MgLu2Se4 (Fd-3m): calculated and measured properties

### Lattice constant a
| source | value | notes |
|---|---|---|
| GGA-PBE | 11.53 Å | calculated |
| expt. | 11.43 Å | powder, experimental value quoted from ICSD |